DFT results

Compound, Space group, System, Functional, Remark, Calculated optical gap [eV], experiment
titanium trisulfide, P21/m, structure from r2SCAN with the rVV10 vdW correction, "G0W0 and the Wannier-Mott model, for the lowest exciton, which may be dark or indirect", with the binding by the Wannier–Mott model, 1.05, band gap 1.0 eV
Ba4Ga4SnSe12 (barium gallium tin selenide), P-421c, structure from r2SCAN with the rVV10 vdW correction, "G0W0 and the Bethe-Salpeter equation, for the lowest exciton, which may be dark or indirect", -, 2.69, band gap 2.16 eV (tetragonal)
indium(I) bromide, Cmcm, structure from r2SCAN with the rVV10 vdW correction, "r2SCAN with spin-orbit coupling, by independent particles and with the shift to HSE06's gap, where absorption reaches 1 per μm", "by direct transitions alone, 0.50 eV above the indirect gap", 1.68, "band gap 2.13 eV (single crystal, 2 K, wavelength-modulated absorption)"
Cs2Ag2TiS4 (cesium silver titanium sulfide), P42/mcm, structure from r2SCAN with the rVV10 vdW correction, "G0W0 and the Bethe-Salpeter equation, for the lowest exciton, which may be dark or indirect", "estimated for the indirect exciton, with the direct one at 2.76 eV", 2.35, band gap 2.44 eV (optical absorption)
potassium trihydrogen selenite, Pbcn, structure from r2SCAN with the rVV10 vdW correction, "G0W0 and the Bethe-Salpeter equation, for the lowest exciton, which may be dark or indirect", -, 6.03, "optical gap 4.9 eV (single crystal, 298 K, approximate value, optical absorption edge)"
InGaO3 II, -, r2SCAN-optimized structure, "r2SCAN with independent particles and HSE06's gap, where absorption reaches 1 per μm", "by direct transitions alone, 0.26 eV above the indirect gap", 3.54, "InGaO3 (β-Ga2O3 type, C2/m): band gap 3.3 eV (approximate)"
monoclinic GeP, C2/m, on the r2SCAN+rVV10 structure, "r2SCAN+rVV10 with independent particles and HSE06's gap, where absorption reaches 1 per μm", "by direct transitions alone, 0.52 eV above the indirect gap", 1.63, band gap 0.9 eV
ZnIn2Te4, I-4, on the r2SCAN+rVV10 structure, "r2SCAN+rVV10 with independent particles and HSE06's gap, where absorption reaches 1 per μm", -, 1.79, "band gap 1.4 eV (roughly, a direct gap, at an unstated temperature, by optical absorption)"
neodymium(III) telluride, Pnma, structure from r2SCAN with the rVV10 vdW correction, "G0W0 and the Wannier-Mott model, for the lowest exciton, which may be dark or indirect", with the binding by the Wannier–Mott model; 4f levels left out, 0.69, Nd2Te3 (phase not stated): band gap 0.8 eV
ZnTe, F-43m, on the r2SCAN+rVV10 structure, "r2SCAN with spin-orbit coupling, by independent particles and with the shift to HSE06's gap, where absorption reaches 1 per μm", -, 2.12, "band gap 2.25 eV (cubic, 300 K)"
BiSeI, Pnma, on the r2SCAN+rVV10 structure, "G0W0 and the Wannier-Mott model, for the lowest exciton, which may be dark or indirect", with the binding by the Wannier–Mott model, 2.29, optical gap 1.28 eV (optical absorption)
phosphorus pentaselenide, P21/c, structure from r2SCAN with the rVV10 vdW correction, "G0W0 and the Bethe-Salpeter equation, for the lowest exciton, which may be dark or indirect", -, 1.96, -
BaGa4Se7, Pc, on the r2SCAN+rVV10 structure, "G0W0 and the Wannier-Mott model, for the lowest exciton, which may be dark or indirect", with the binding by the Wannier–Mott model, 3.03, band gap 2.64 eV
"tetragonal spinel manganese(II,III) oxide", -, structure optimized with r2SCAN+U, "r2SCAN+U with independent particles and HSE06's gap, where absorption reaches 1 per μm", -, 2.80, -
orthorhombic palladium disulfide, -, structure from r2SCAN with the rVV10 vdW correction, "r2SCAN+rVV10 with independent particles and HSE06's gap, where absorption reaches 1 per μm", "by direct transitions alone, 0.98 eV above the indirect gap", 1.84, band gap 0.7 eV
corundum-type Mg4Ta2O9, -, r2SCAN-optimized structure, "G0W0 and the Bethe-Salpeter equation, for the lowest exciton, which may be dark or indirect", -, 5.83, -
niobium pentaiodide, P-1, structure from r2SCAN with the rVV10 vdW correction, "r2SCAN+rVV10 with independent particles and HSE06's gap, where absorption reaches 1 per μm", "by direct transitions alone, 0.12 eV above the indirect gap", 1.42, NbI5 (phase not stated): band gap 1.0 eV
RbPb2Br5 (rubidium lead bromide), I4/mcm, structure from r2SCAN with the rVV10 vdW correction, "G0W0 and the Bethe-Salpeter equation, for the lowest exciton, which may be dark or indirect", "estimated for the indirect exciton, with the direct one at 4.51 eV", 4.36, "optical gap 3.51 eV (tetragonal layered, powder, optical absorption spectroscopy)"
SrHfO3, Pnma, on the r2SCAN structure, "G0W0 and the Bethe-Salpeter equation, for the lowest exciton, which may be dark or indirect", -, 6.00, "SrHfO3 (Pnma): band gap 6.1 eV (film, spectroscopic ellipsometry)"
CsSmCdSe3, Cmcm, on the r2SCAN+rVV10 structure, "r2SCAN+rVV10 with independent particles and HSE06's gap, where absorption reaches 1 per μm", 4f levels left out, 3.14, "band gap 2.47 eV (single crystal, (010) face)"
1:2 ordered perovskite barium magnesium tantalate, -, r2SCAN-optimized structure, "r2SCAN with independent particles and HSE06's gap, where absorption reaches 1 per μm", "by direct transitions alone, 0.34 eV above the indirect gap", 5.22, -
RbPSe6, Pca21, structure from r2SCAN with the rVV10 vdW correction, "r2SCAN+rVV10 with independent particles and HSE06's gap, where absorption reaches 1 per μm", -, 2.71, -
CuMnO2, C2/m, on the r2SCAN+U structure, "r2SCAN+U with independent particles and HSE06's gap, where absorption reaches 1 per μm", "by direct transitions alone, 0.45 eV above the indirect gap", 2.35, -
neodymium orthoferrite perovskite, -, structure optimized with r2SCAN+U, "r2SCAN+U with independent particles and HSE06's gap, where absorption reaches 1 per μm", 4f levels left out, 3.76, optical gap 2.06 eV (orthorhombic)